Calculated properties

orthorhombic vanadyl dibromide (Imm2) (double counting: following, kelvin: 600) was studied in PBEsol+DMFT at 600 K, paramagnetic, where its gap of the paramagnet by DMFT equals 0.6 eV, its paramagnet's largest lasting local moment along one axis by DMFT equals 1.1 μB and its largest instantaneous local moment along one axis by DMFT equals 1.70 μB.
Within GGA-PBE, cubic perovskite RbHgF₃ is found to have a theoretical band gap of 0.60 eV.
monoclinic potassium pyrocarbonate (P2₁) was studied in r²SCAN, where its density equals 2.34 g/cm³, its energy above competing phases equals 6 meV/atom and its cohesive energy equals 5.21 eV/atom.
trigonal Li₂IrCuZn₂ (P3m1) was studied in r²SCAN, where its net magnetic moment equals 0.00 μB per atom.
Within r2SCAN+rVV10, orthorhombic Ag₂BiSbSe₄ (Imma) is found to have a volume of 24.0 Å³ per atom.
Within GGA-PBE, Heusler Co₂FeGe is found to have a formation energy of -0.15 eV per atom. As measured, it has a formation enthalpy of -46.39 kJ/mol (powder, 298 K, high-temperature direct synthesis calorimetry).
orthorhombic K₃CuC₄ (Ibam) was studied in r²SCAN, where its formation energy equals 0.18 eV per atom.
Within r²SCAN, trigonal TlMo₆O₁₇ (P3̄m1) is found to have a formation energy of -2.06 eV per atom.
rhombohedral CsRhF₆ (R3̄) was studied in r²SCAN, where its largest atomic moment equals 1.02 μB, its magnetisation equals 0.00 T and its lead of parallel spins over the best other order equals -2 meV per magnetic atom.
triclinic ordered Sr₀.₅Ca₀.₅CO₃ (P1̄) was studied in r²SCAN, where its shear modulus equals 27 GPa and its Young's modulus equals 71 GPa.
Within r²SCAN, NaNO2 (C2/c) is found to have a volume of 12.9 Å³ per atom. Measurements on NaNO2 (Imm2) find a volume of 13.00 Å³/atom (30 K, diffraction).
Within LAK, rhombohedral lithium phosphide (R3m) is found to have a volume of 14.5 Å³ per atom. In the lab, Li3P (P63/mmc) shows a volume of 14.63 Å³/atom (167 K, diffraction).
orthorhombic CsTl₃F₄ (Cmm2) was studied in r²SCAN, where its volume equals 23.8 Å³ per atom.
Within r²SCAN, tetragonal YMn₂P₂ (I4/mmm) is found to have a density of 5.38 g/cm³, a cohesive energy of 4.40 eV/atom and a states at Fermi level of 0.541 per eV per atom.
Gd2PbGe2 (P4/mbm) was studied in r²SCAN, where its formation energy equals -0.73 eV per atom.
tetragonal BaZn(O₂)₂ (I4̄2d) was studied in r²SCAN, where its net magnetic moment equals 0.00 μB per atom.
Within HSE, monoclinic Na₂HgS₂ (C2/m) is found to have a theoretical band gap of 2.75 eV.
orthorhombic Ca₂Y₃Ni₃Si₇ (Amm2) was studied in r²SCAN, where its net magnetic moment equals 0.00 μB per atom.
Within r²SCAN, rhombohedral Ni₂AlSi₃ (R3m) is found to have a formation energy of -0.47 eV per atom.
CsLi5Te2Cl2 (C222) was studied in GGA-PBE, where its formation energy equals -1.35 eV per atom.
Within HSE, orthorhombic rubidium metavanadate (Pbcm) is found to have a theoretical least direct gap of 4.72 eV. Experimentally, it has a band gap of 3.1 eV (powder, 295 K, diffuse reflectance).
Within r2SCAN+rVV10, trigonal YCuTe₂ (P3m1) is found to have a formation energy of -1.05 eV per atom.
Within r2SCAN+rVV10, monoclinic K₂CuAuCl₆ (P2₁/c) is found to have a net magnetic moment of 0.00 μB per atom.
Within GGA-PBE, rock salt potassium iodide is found to have a formation energy of -1.50 eV per atom. As measured, it has a formation enthalpy of -327.9 kJ/mol (compiled standard enthalpy).